DFT results

PBEsol+DMFT run on NbSn2 in I4/mmm, (001) surface, 4.6 Å film finished: maximum dynamically screened moment of a d shell in the paramagnetic state = 0.354 Bohr magnetons, max. d-shell μ_inst = 1.828 Bohr magnetons, quasi-particle mass in units of the bare band mass = 1.177
DFT-r2SCAN run on AgGaTe2 in P21/c, #14 finished: average volume per atom = 30.0 A^3/atom [measured: AgGaTe2 (I-42d): volume 29.51 Å³/atom (diffraction)]
LDA (VWN) run on Nb2CSe2 in P-3m1, #164, 2D sheet, 2 monolayers finished: DOS near EF (about ±0.2 eV) = 0.201 states/eV per atom
DFT-PBEsol run on CdSnWO6 in P42nm, #102, (100) facet, 7.3 Å thick film finished: E_surf = 0.88 J/m2
PET-OMat-S (machine-learned potential) run on Nb5Ru6Pd in Immm, #71, (001) facet, 12.7 Å thick film finished: E_surf = 2.40 J/m2
DFT-r2SCAN run on Y2MnPt3Al4 in P-4m2, neutral Pt vacancy (5-fold site), 30-atom cell, from the pure elements finished: formation energy E_f = 3.34 eV
AM05 run on Cd4HgS4Se in Cm, #8, (010) facet, 4.2 Å thick film finished: electron affinity χ = 3.60 eV
SevenNet-l3i5 (machine-learned potential) run on Y6GaSn2 in P-62m, (10-10) surface, 21.3 Å film finished: E_surf = 0.73 J/m2
DFT-r2SCAN run on Sr2Pd4P3 in I-4m2, #119, (100) facet, 4.2 Å thick film finished: computed Eg = 0.00 eV
DFT-r2SCAN run on Cu6Zn6In in C2/m, #12, V_{Cu}^0 (site 2 of 2), cell size N_atoms = 26 finished: mean radial displacement of the defect's first coordination shell (positive outward) = -0.059 Å, maximum displacement of a host atom from its unrelaxed position = 0.108 Å
DFT-HSE06 run on BaNi3Zn2 in P6/mmm, #191, Ni_{Zn}^0, cell size N_atoms = 36 finished: DOS near EF (about ±0.4 eV) = 0.326 states/eV per atom
DFT-PBEsol run on Rb2TeO2F4, (110) thin film, approximately 10 Å in thickness, {10-10}-oriented with respect to the parent hexagonal axes finished: cell parameter a = 4.918 Å, b = 6.027 Å, mean distance to the closest neighbouring atom = 2.115 Å, thickness d from the bottommost to the topmost atom = 8.442 Å
r2SCAN+rVV10 run on KNaZnO2 in C2/c, #15, (001) facet, 4.4 Å thick film finished: computed Eg = 2.21 eV
SG4 run on Sc6IrAg5 in Immm, #71, Pt_{Ag} (site 1 of 3), 1-in-10 replacement finished: DOS near EF (about ±0.4 eV) = 0.776 states/eV per atom
N12 run on CsBC2F8 in P21/m, #11 finished: computed Eg = 7.04 eV
DFT-PBEsol run on MnAu3Al2 in C2/m (remark: not the ground state) finished: DOS near EF (about ±0.4 eV) = 0.382 states/eV per atom, spin polarization near the Fermi level = -28.91 %, largest local magnetic moment (spin contribution) = 3.800 Bohr magnetons